Simulation summary

Calculations on an infinite-layer CaCuO2(100) slab (top layer CuO, then CaO, from the bulk band edges) with DFT-HSE06 yield an ionization potential of 5.95 eV.
With r2SCAN+rVV10, we obtain for a Cs3LaBr6(100) slab (space group C2/c, No. 15) (top layer 1.5 Cs (out of 2 Cs), then 2 Br, from the bulk band edges) an ionization potential of 5.48 eV.
With DFT-r2SCAN, we obtain for a Cu10Hg3Zn2Sn5S20(001) slab (space group C2, No. 5) (top layer Hg, then S, Cu, S, Sn and S, from the bulk band edges) an ionization potential of 5.65 eV.
With r2SCAN+rVV10, we obtain for a BaLaCuSe3(101) slab (space group Pnma, No. 62) (top layer Cu, then half a plane of Se and Se, from the bulk band edges) an ionization potential of 5.42 eV.
With DFT-HSE06, we obtain for a Cu3PSe4(110) slab (space group I-42m, No. 121) (top layer CuPSe2, then Se, from the bulk band edges) an ionization potential of 6.07 eV.
Calculations on a BaMnP2O7(010) slab (space group P-1, No. 2) (top layer 2 O, then Mn, from the bulk band edges) with DFT-HSE06 yield an ionization potential of 6.81 eV.
Calculations on the (001) face of antimonselite (Sb2Se3) (top layer Se, then Sb, from the bulk band edges) with r2SCAN+rVV10 yield an ionization potential of 5.15 eV. When Sb2Se3 (orthorhombic, Pbnm setting, Pnma) is measured, the ionisation energy is 5.13 eV ((100) face, XPS valence band edge and secondary electron cut-off).
Calculations on the (010) surface of SiO2 (space group P-1) (ending in O over Si, from the bulk band edges) with DFT-HSE06 yield an ionization potential of 10.75 eV. In experiments on SiO2 (amorphous), the ionisation energy is 9.4 eV.